Calculated properties

Q: What does HSE06@PBE give for TaAlO₄ in P2/c, No. 13?
A: The calculated minimum direct energy gap is 5.683 eV.

Task: estimate the HSE06@PBE result for HfZrGe2O8 in I-4 (-4.5% biaxial strain in the (001) plane).
Answer: calculated minimum direct energy gap 6.580 eV

Q: What does PBE+D3 give for ZnSiO₃ in R32, No. 155?
A: The calculated minimum direct energy gap is 3.645 eV.

Q: What does PBE+rVV10L give for ordered SnSe₀.₅Te₀.₅ in Amm2, No. 38 (+3% biaxial strain in the (001) plane) (remark: doubtful)?
A: The calculated minimum direct energy gap is 0.472 eV.

Q: What does DFT-r2SCAN give for ordered Si₀.₅Ge₀.₂₅Sn₀.₂₅ in R3m, No. 160 (+0.8% uniaxial strain along [1-100]) (remark: doubtful: the gap is so narrow that the bands may be crossed or inverted)?
A: The calculated minimum direct energy gap is 0.081 eV.

Task: estimate the DFT-HSE06 result for AlIn₅P₄As₂ in Cm, No. 8.
Answer: calculated minimum direct energy gap 1.507 eV

Task: estimate the HSE06@PBE result for ordered Ba₀.₅Ca₀.₅Ga₂O₄ in Imm2, No. 44.
Answer: calculated minimum direct energy gap 4.907 eV

Q: What does DFT-HSE06 give for GaAlAsSb in R3m?
A: The calculated minimum direct energy gap is 1.239 eV.

Task: estimate the PBEsol+D3(BJ) result for In₂CdSe₂Te₂ in C2, No. 5.
Answer: calculated minimum direct energy gap 0.637 eV

Task: estimate the PW91 result for AgBiSeTe in R3m.
Answer: calculated minimum direct energy gap 0.914 eV

Task: estimate the PBEsol+D3(BJ) result for zinc blende CdS in F4̄3m, No. 216 (+3% uniaxial strain along [001]).
Answer: calculated minimum direct energy gap 1.200 eV
As measured, unstrained CdS (β, zincblende, F-43m) has a band gap of 2.5 eV.

Task: estimate the HSE06@PBE result for MgCd2ZnSe4 in P3m1.
Answer: calculated minimum direct energy gap 1.919 eV

Task: estimate the HSE06@PBE result for Ge4N4OS in Cm (+2% uniaxial strain along [010], other dimensions held).
Answer: calculated minimum direct energy gap 3.998 eV

Q: What does PBE+D3(BJ) give for c-BAs (at 3 GPa)?
A: The calculated minimum direct energy gap is 3.341 eV.
In the lab, BAs (F-43m) at ambient pressure shows a smallest direct gap of 4.12 eV (298 K, ellipsometry).

Q: What does GW (G0W0@LDA) give for ordered Sn₀.₅Ge₀.₅O₂ in Cmmm, No. 65?
A: The calculated minimum direct energy gap is 2.296 eV.

Q: What does revPBE+D3(BJ) give for MgCd3S2Se2 in Amm2 (+1.2% biaxial strain in the (010) plane)?
A: The calculated minimum direct energy gap is 1.237 eV.

Task: estimate the GW (G0W0@PBE) result for GaAl2N3 in P3m1 (+1% biaxial strain in the (0001) plane).
Answer: calculated minimum direct energy gap 4.089 eV
In experiments on GaAl2N3 (alloy, P63mc), the band gap is 4.87 eV (film, optical transmittance and reflectance).

Q: What does HSE06@PBE give for InYN₂ in P4/nmm, No. 129 (-0.8% uniaxial strain along [110])?
A: The calculated minimum direct energy gap is 1.823 eV.

Task: estimate the DFT-HSE06 result for TiSrO₃ in P6₃/mmc, No. 194 (+2% uniaxial strain along [1-100]).
Answer: calculated minimum direct energy gap 3.334 eV
Measurements on unstrained TiSrO3 (cubic perovskite, Pm-3m) find a smallest direct gap of 3.77 eV (single crystal, 300 K, spectroscopic ellipsometry).

Q: What does DFT-PBEsol give for WMoO6 in P4/nmm (+3% biaxial strain in the (001) plane) (remark: doubtful: the gap is so narrow that the bands may be crossed or inverted)?
A: The calculated minimum direct energy gap is 0.101 eV.

Q: What does PBEsol+SOC give for SnSi3C4 in P3m1?
A: The calculated minimum direct energy gap is 2.480 eV.

Q: What does DFT (LDA) give for Sb4S3Se3 in Pm (+0.5% uniaxial strain along [010])?
A: The calculated minimum direct energy gap is 0.900 eV.
In experiments on Sb4S3Se3 (alloy, Pnma), the band gap is 1.33 eV (nanostructure, optical absorption).

Q: What does r2SCAN0+D4 give for Cd₃S₂Se in P3m1, No. 156?
A: The calculated minimum direct energy gap is 2.446 eV.

Task: estimate the HSE06@PBE result for AlCdS₂Cl in P2/m, No. 10 (at 4.5 GPa).
Answer: calculated minimum direct energy gap 2.732 eV